{"formula": "Nb", "sg": "Im-3m, cubic", "xc": "GFN1-xTB (tight binding)", "volume [Å³ per atom]": 19.1, "experimental value": "volume 18.07 Å³/atom (diffraction)"}
{"formula": "B2NP", "sg": "R3m, rhombohedral", "xc": "PBE", "volume [Å³ per atom]": 9.0}
{"formula": "GeSi3", "sg": "P-4m2, tetragonal", "xc": "PBE", "volume [Å³ per atom]": 21.3}
{"formula": "MoWSe6", "sg": "P4mm, tetragonal", "xc": "PBEsol", "volume [Å³ per atom]": 33.0}
{"formula": "elpasolite AlNaK2F6", "case": "(111) in-plane biaxial strain of +0.75%", "xc": "PBE+D3", "volume [Å³ per atom]": 14.2, "experimental value": "unstrained AlNaK2F6 (Fm-3m): volume 13.36 Å³/atom (diffraction)"}
{"formula": "W2CO", "sg": "Cc, monoclinic", "case": "under 4 GPa", "xc": "PBE", "volume [Å³ per atom]": 10.6}
{"formula": "VZr11O24", "sg": "Pmm2, orthorhombic", "case": "(001) in-plane biaxial strain of +1%", "xc": "CHGNet 0.3.0+D3(BJ) (machine-learned potential)", "volume [Å³ per atom]": 11.5}
{"formula": "LuScO3", "sg": "P3m1, trigonal", "case": "(0001) in-plane biaxial strain of +2.4%", "xc": "SevenNet-l3i5+D3(BJ) (machine-learned potential)", "volume [Å³ per atom]": 11.9}
{"formula": "Ga3PAs2", "sg": "Imm2, orthorhombic", "xc": "GFN1-xTB (tight binding)", "volume [Å³ per atom]": 23.5}
{"formula": "GaIn4AsSb4", "sg": "Cm, monoclinic", "xc": "PBEsol", "volume [Å³ per atom]": 32.0}
{"formula": "ZnHgSTe", "sg": "P3m1, trigonal", "xc": "Stillinger-Weber (force field)", "volume [Å³ per atom]": 26.6}
{"formula": "Ga10Ni2ScY", "sg": "Pmmm, orthorhombic", "xc": "optB88-vdW", "volume [Å³ per atom]": 17.5}
{"formula": "AlGa5As6", "sg": "R3, rhombohedral", "case": "(0001) in-plane biaxial strain of +1.2%", "xc": "PBEsol", "volume [Å³ per atom]": 23.1}
{"formula": "HgSbO2", "sg": "R-3m, rhombohedral", "xc": "SevenNet-0 (machine-learned potential)", "remark": "doubtful: it relaxed to a cell whose proportions differ from the given one's by over 8%", "volume [Å³ per atom]": 24.3}
{"formula": "hexagonal close-packed Lu", "xc": "PET-OMAD-S (machine-learned potential)", "volume [Å³ per atom]": 27.0, "experimental value": "volume 29.69 Å³/atom (diffraction)"}
{"formula": "NaCl-type SnSe", "case": "-0.75% [001] uniaxial strain", "xc": "PBE", "volume [Å³ per atom]": 27.6, "experimental value": "unstrained SnSe (Fm-3m): volume 27.27 Å³/atom (diffraction)"}